compound; space group; system; functional; volume [Å³/atom]; measured
HfMo₃Se₂Te₆; P3m1; -; r²SCAN+rVV10; 25.6; -
CsNa2Bi; Fm-3m; -; LDA; 31.6; -
PdInF₆; C2/m; -; rev-vdW-DF2; 14.0; -
C₂₆H₁₆O₂; P2₁/c; pressure: 0.5 GPa; rVV10; 9.2; C26H16O2 (P21/c) at ambient pressure: volume 10.26 Å³/atom (296 K, diffraction)
C₆H₄ClNO; P2₁; -; rVV10; 11.4; -
ordered MoS₀.₂₅Se₀.₇₅Te; Cm; -; LDA; 22.0; -
VMn₃; Pm3̄m; -; r²SCAN; 11.2; -
Pt2Ni3Sn4; P3m1; -; r²SCAN-L; 17.8; -